First-principles data

formula, space group, system, method, result, observed
Bi₂Te₃ (bismuth telluride), R3̄m, (0001) plane strained biaxially by +1.5%, PBE+D3(BJ), strain energy 2.668 meV/atom; average in-plane stress (σ_xx + σ_yy)/2 (tensile > 0) 0.891 GPa, -
monoclinic CoSb₂, P2₁/c, -, MACE-MPA-0 (machine-learned potential), formation energy from the elements -0.18 eV per atom, "formation enthalpy -13 kcal/mol, or -0.188 eV/atom (single crystal, 298 K)"
PbSiGe2, P-4m2, -1% biaxial strain in the (001) plane, LDA, average DOS within approximately ±0.2 eV of the Fermi level 0.056 states/eV per atom; strain energy 1.803 meV/atom; average in-plane stress (σ_xx + σ_yy)/2 (tensile > 0) -1.132 GPa, -
YTaO₄ (yttrium tantalum oxide), I4̄m2, (001) plane strained biaxially by +1.6%, PBEsol, calculated minimum direct band gap 2.911 eV, "unstrained YTaO4 (C2/c): optical gap 5.0 eV (single crystal, absorption edge from Tauc plots of polarized transmittance)"